Simulation summary

crystal, space group, system, theory, remark, calculated band gap [eV], measured
Cd6S2Se3Te, "P31m, No. 157", -, PBE+D3, -, 0.82, -
MgZn4CdTe6, C2, -, PBEsol, -, 1.23, -
In2Ga3YN6, "P3m1, No. 156", -, PBEsol, -, 0.56, -
RuIr4Co3, "P2, No. 3", -, LAK, -, 0.00, -
Ag2In2PF, "P4mm, No. 99", at 10 GPa, optB88-vdW, -, 0.00, -
Hf3BC2, "I4/mmm, No. 139", -, PBEsol, -, 0.00, -
CdSn3O4, -, sheet, PBEsol+U, -, 1.48, -
Sn2Ge5C, "R3m, No. 160", -, PBEsol, -, 0.00, -
SrHfO3, "P4/mbm, No. 127", -, PBEsol, -, 3.63, "SrHfO3 (cubic perovskite, Pm-3m): band gap 6.1 eV"
WMoSe3Te, -, sheet, r2SCAN+SOC, -, 1.21, -
HfCl4, "P2/c, No. 13", -, HSE06@PBE, -, 5.45, -
In2ScAlN4, "R3m, No. 160", -, r2SCAN, -, 2.10, -
CdSn2CuO4, "P4mm, No. 99", at 3 GPa, rev-vdW-DF2, -, 0.00, -
TiWCu3Ni3, "Pmm2, No. 25", -, PBE, -, 0.00, -
Ta2WCo9, "R3m, No. 160", -0.75% strain applied along the [11-20] axis, PBEsol, -, 0.00, -
PtPd2Ni3Si3, Pm, -, PBEsol, -, 0.00, -
Nb2TiVO8, "Cm, No. 8", biaxially strained by -0.8% in the (001) plane, HSE06, -, 0.00, -
Ca3Cu2O4Cl2, "I4/mmm, No. 139", +2.4% strain applied along the [001] axis, PBE, -, 0.00, "unstrained Ca3Cu2O4Cl2 (I4/mmm): band gap 1.4 eV (single crystal, 77 K, scanning tunnelling spectroscopy)"
Fe6TeSe5, "R3, No. 146", at 4 GPa, LDA, doubtful: the gap is so narrow that the bands may be crossed or inverted, 0.10, -
BeHgF3, "Pm-3m, No. 221", -, AM05+U, -, 0.00, -
InScO3, "P6_3/mmc, No. 194", -, HSE06, -, 3.98, -
ScAlIn2O6, "R3, No. 146", -4.5% strain applied along the [0001] axis, PBEsol0, -, 4.83, -
AgCuNiSn, R3m, at 10 GPa, PBEsol, -, 0.00, -
WS2, "P6_3/mmc, No. 194", biaxially strained by -2.4% in the (0001) plane, PBE0@PBE, -, 2.05, "WS2 (layered van der Waals crystal, P63/mmc): band gap 1.4 eV (300 K, ionic liquid-gated ambipolar transistor transfer curves)"
CuInAsCl, "R3m, No. 160", -, PBEsol+D3(BJ), -, 0.00, -
Na2PtO3, "Fddd, No. 70", biaxially strained by -3% in the (001) plane, PBE, -, 1.47, -
Sn5Si7, Cm, "+2% biaxial strain in the (001) plane, other dimensions held", r2SCAN+SOC, -, 0.00, -
Au2CuSn3, R-3c, -, LDA, -, 0.00, -
Al2AsSb, "R3m, No. 160", -1% strain applied along the [11-20] axis, optB88-vdW, -, 0.42, -
MgZnO2, "P3m1, No. 156", -, HSEsol, -, 3.41, "Mg0.5Zn0.5O (alloy): band gap 4.5 eV (film, metastable solid solution)"
Hf2VSiO8, P-4m2, at 1.5 GPa, PBE, -, 0.00, -
RhO2, -, "free-standing 2D crystal, isotropic in-plane strain of -1%", PBE, -, 0.00, -